{"formula": "ScHf5N6", "sg": "No. 12", "case": "external pressure of 4 GPa", "xc": "HSE06", "theoretical band gap [eV]": 0.00}
{"formula": "Y5ScAl2O2", "sg": "No. 38", "xc": "HSE06", "theoretical band gap [eV]": 0.00}
{"formula": "Ag2CdGeS3Te", "sg": "No. 7", "xc": "HSE06", "theoretical band gap [eV]": 1.54}
{"formula": "Lu2SnO", "sg": "No. 129", "case": "+4.5% strain along [110], no Poisson relaxation", "xc": "PBEsol", "theoretical band gap [eV]": 0.00}
{"formula": "Hg4SSe2Te", "sg": "P2/m", "xc": "HSE06", "theoretical band gap [eV]": 0.00}
{"formula": "MgCdHfO4", "sg": "Imma", "case": "on the lattice of MgZnHfO4", "xc": "GW (G0W0@r2SCAN)", "theoretical band gap [eV]": 5.01}
{"formula": "Cs2KRhF6", "sg": "Fm-3m", "xc": "HSE06", "theoretical band gap [eV]": 4.66}
{"formula": "PH3", "sg": "Ama2", "xc": "HSE06+D3(BJ)", "theoretical band gap [eV]": 5.39}
{"formula": "C22H12N2O2S", "sg": "No. 2", "case": "external pressure of 4 GPa", "xc": "SCC-DFTB+LJ (tight binding)", "theoretical band gap [eV]": 1.35}
{"formula": "distorted-rutile niobium(IV) oxide", "sg": "No. 88", "xc": "MN12-SX", "theoretical band gap [eV]": 1.69, "experimental value": "band gap 0.88 eV"}
{"formula": "ordered Mg0.5Cd0.5TlF3", "sg": "No. 123", "case": "external pressure of 6 GPa", "xc": "HSE06", "theoretical band gap [eV]": 5.02}
{"formula": "InSc3O6", "sg": "No. 8", "case": "at the lattice parameters of InGa3O6", "xc": "HSE06", "theoretical band gap [eV]": 5.48}
{"formula": "AgAlS2", "sg": "Ama2", "xc": "B1WC", "theoretical band gap [eV]": 1.30, "experimental value": "AgAlS2 (chalcopyrite, I-42d): band gap 3.13 eV"}
{"formula": "CClN", "sg": "No. 107", "case": "external pressure of 1.5 GPa", "xc": "LDA", "theoretical band gap [eV]": 4.99}
{"formula": "MgCeCu2", "sg": "No. 194", "xc": "PBEsol", "theoretical band gap [eV]": 0.00}
{"formula": "SrCaMgPAs", "sg": "No. 36", "case": "biaxial ε_∥ = +1.2%, (100) plane", "xc": "DD-PBE0", "theoretical band gap [eV]": 1.86}
{"formula": "WSe3O12", "sg": "No. 5", "case": "uniaxial strain ∥ [001]: +1%", "xc": "N12", "theoretical band gap [eV]": 0.17}
{"formula": "Au2Ag2Sn3", "sg": "No. 38", "case": "at the lattice parameters of Ni2Ag2Sn3", "xc": "HSE03", "theoretical band gap [eV]": 0.00}
{"formula": "TaVCo3Cu", "sg": "No. 160", "xc": "PBEsol", "theoretical band gap [eV]": 0.00}
{"formula": "NaLiZnS2", "sg": "P3m1", "case": "+1.5% biaxial strain in the (0001) plane, other dimensions held", "xc": "PBEsol", "theoretical band gap [eV]": 1.73, "experimental value": "unstrained NaLiZnS2 (alloy, P-3m1): band gap 3.41 eV (UV-Vis transmission)"}
{"formula": "TiCuSiP", "sg": "No. 129", "xc": "HSE06", "theoretical band gap [eV]": 0.00}
{"formula": "OsO4 (osmium tetraoxide)", "sg": "No. 121", "case": "external pressure of 4 GPa", "xc": "HSE06+D3", "theoretical band gap [eV]": 4.25}
{"formula": "TiSn3O8", "sg": "No. 71", "case": "biaxial ε_∥ = +2%, (001) plane", "xc": "DD-PBE0", "theoretical band gap [eV]": 3.53}
{"formula": "Zr3AlN", "sg": "No. 63", "case": "uniaxial strain ∥ [001]: -1.5%", "xc": "PBEsol", "theoretical band gap [eV]": 0.00}